the W-Mo compound WMo₆ in Fmmm (-2% biaxial strain in the (010) plane) was studied in EAM (force field), where its volume equals 15 Å³/atom.

Within PET-OMat-S (machine-learned potential), the Ir-Ni compound Ir₇Ni in C2/m (+1.2% biaxial strain in the (100) plane) is found to have a volume of 14 Å³/atom.

Within LDA+U, sodium iron oxide (Na₂FeO₃) in Cmc2₁ is found to have a volume of 13 Å³/atom.

GaN in P63/mmc was studied in rVV10, where its volume equals 16 Å³/atom. As measured, GaN (P63mc) has a volume of 11.52 Å³/atom (diffraction).